Computed values

cubic LaPb (Pm-3m); HSE06 hybrid DFT; average volume per atom: 32 Å3/atom
trigonal Ag3CuAl6 (P3m1); r2SCAN meta-GGA; average volume per atom: 17 Å3/atom
Pb5Se5S (C2/m); MACE-MPA-0 (machine-learned potential); average volume per atom: 30 Å3/atom
cubic Y2Zr6SO (Fm-3m); SevenNet-0 (machine-learned potential); average volume per atom: 21 Å3/atom
tetragonal CsCu2P (I4_1/amd), external pressure of 1 GPa; HSE06 hybrid DFT; average volume per atom: 30 Å3/atom
rhombohedral Ge5Si2C7 (R3m); r2SCAN+rVV10; average volume per atom: 12 Å3/atom
RuH3 (Pm-3m); rSCAN; average volume per atom: 6 Å3/atom
C8H10S4 (P21); r2SCAN+D3(BJ); average volume per atom: 11 Å3/atom
LiO2 (Pa-3), at 2.5 GPa; DFT-LDA; average volume per atom: 8 Å3/atom [measured: LiO2 (Fm-3m) at ambient pressure: volume 8.59 Å³/atom (diffraction)]
monoclinic Cu4NiSi2S7 (C2); DFT (PBEsol); average volume per atom: 17 Å3/atom [measured: volume 17.69 Å³/atom (diffraction)]
cubic C4H12Br4FeAs (F-43m); MACE-MPA-0+D3(BJ) (machine-learned potential); average volume per atom: 16 Å3/atom
tetragonal NpCuSbO (P4/nmm); CHGNet 0.3.0 (machine-learned potential) (remark: doubtful: it relaxed to a cell whose proportions differ from the given one's by over 8%); average volume per atom: 18 Å3/atom